DFT results

1. C<sub>22</sub>H<sub>2</sub>F<sub>10</sub>O<sub>2</sub>S<sub>3</sub> (P-1): SevenNet-l3i5+D3(BJ) (machine-learned potential) average volume per atom 12.7 A^3/atom; vs measured: volume = 12.86 Å³/atom (150 K, diffraction)
2. Sc<sub>5</sub>Sb<sub>4</sub>Se (I4/m), +1.5% uniaxial strain along [100]: r2SCAN meta-GGA average volume per atom 24.8 A^3/atom
3. Mn<sub>2</sub>SbBi (R-3m): HSE06 hybrid DFT average volume per atom 24.1 A^3/atom
4. SnNi3S4 (P-43m): GGA-PBEsol average volume per atom 16.4 A^3/atom
5. khatyrkite (Al<sub>2</sub>Cu), -2.4% biaxial strain in the (100) plane: HSE06 hybrid DFT average volume per atom 14.2 A^3/atom; vs measured: unstrained Al2Cu (I4/mcm): volume = 14.96 Å³/atom (diffraction)
6. CuAl<sub>6</sub>Sb<sub>2</sub> (P-62m): SG4 average volume per atom 18.9 A^3/atom
7. PbH4 (I-43m): rev-vdW-DF2 (remark: doubtful: two programs disagree under rev-vdW-DF2) average volume per atom 18.1 A^3/atom
8. Au<sub>7</sub>AgPdSn<sub>3</sub> (Imm2): r2SCAN meta-GGA average volume per atom 18.6 A^3/atom
9. HfSn<sub>3</sub>S<sub>6</sub>Se<sub>2</sub> (P3m1), -3% biaxial strain in the (10-10) plane: r2SCAN+D3(BJ) average volume per atom 22.5 A^3/atom
10. RaSr<sub>2</sub>Hg<sub>6</sub>As<sub>6</sub> (P-31m): GGA-PBEsol average volume per atom 26.5 A^3/atom
11. Mn (Fm-3m), at 10 GPa: DFT-LDA average volume per atom 9.8 A^3/atom; vs measured: Mn (I-43m) at ambient pressure: volume = 12.21 Å³/atom (298 K, diffraction)
12. Sr<sub>2</sub>CuFeO<sub>3</sub>Se (P4/nmm): SOGGA average volume per atom 14.8 A^3/atom